Calculated properties

formula & symmetry & case & lab value & functional & remark & result \\
\hline
tungsten molybdenum selenide WMoSe4 & - & free-standing 2D crystal, strained -0.8% along both in-plane axes & - & Stillinger-Weber (force field) & - & energy relative to the unstrained cell 1.875 meV/atom; mean in-plane stress, positive in tension -1.208 N/m \\
Hf3TiO8 & P2/m & at 1.5 GPa & - & GGA-PBEsol & - & calculated band gap 2.35 eV \\
hafnium tungsten vanadium carbide HfWVC3 & P-3m1, #164 & ordering with P-3m1 symmetry, 0% of pairs unlike & - & GGA-PBE & - & volume 10.6 Å³/atom \\
indium gold sulfide InAuS3 & C2/c, #15 & - & - & PET-OMAD-S (machine-learned potential) & - & formation energy -0.25 eV/atom \\
Sn4S5Se3 & Cm, #8 & under uniaxial strain of +0.8% in the [100] direction & - & GGA-PBEsol & - & mean electron effective mass 0.36 m_e \\
chromium vanadium oxide CrVO4 & Pmn2_1, #31 & at the lattice parameters of CrNbO4 & unstrained CrVO4 (phase II): band gap = 2.6 eV & r²SCAN & - & calculated band gap 0.00 eV \\
Ag6AsPS6 & R3, #146 & - & - & HSE06@PBE & - & calculated band gap 1.95 eV \\
C15 YIr2 & Fd-3m, #227 & - & a = 7.5 Å (diffraction) & GGA-PBEsol & - & lattice constant a 7.493 Å; density 14.94 g/cm³; mean distance to the nearest neighbour 2.802 Å; shortest distance from Y to its first shell of neighbours 3.107 Å; longest distance from Y to its first shell of neighbours 3.245 Å \\
hafnium zinc germanide HfZn2Ge & P4/mmm, #123 & - & - & GGA-PBEsol & - & formation energy -0.34 eV/atom \\
MoSeTe & - & sheet & - & GGA-PBEsol & - & lattice constant a 3.383 Å; mean distance to the nearest neighbour 2.587 Å; height between the outermost atoms 3.477 Å; shortest distance from Se to its first shell of neighbours 2.529 Å; longest distance from Se to its first shell of neighbours 2.529 Å \\
Al4Se3S & P3m1, #156 & - & - & LDA & - & formation energy -0.74 eV/atom \\
potassium silver iodide K2AgI3 & P-3m1, #164 & - & - & MACE-MPA-0 (machine-learned potential) & - & formation energy -1.15 eV/atom \\
Rh-Pt-Pd-Au compound RhPt2Pd2Au3 & P2/m, #10 & under biaxial strain of -2% in the (001) plane & - & LDA & doubtful & largest spin moment on one atom 0.000 μB \\
tin antimonide Sn3Sb2 & Pn-3m, #224 & - & - & MACE-MPA-0 (machine-learned potential) & - & volume 37.1 Å³/atom \\
Y2O2Te & I4/mmm, #139 & - & - & MACE-MPA-0 (machine-learned potential) & - & volume 19.3 Å³/atom \\
wurtzite InP & P63mc & - & InP (F-43m): highest zone-centre phonon = 304 cm⁻¹ (at room temperature, by Raman scattering, on a single crystal) & SevenNet-l3i5 (machine-learned potential) & without LO-TO splitting & highest zone-center phonon frequency 332 cm-1 \\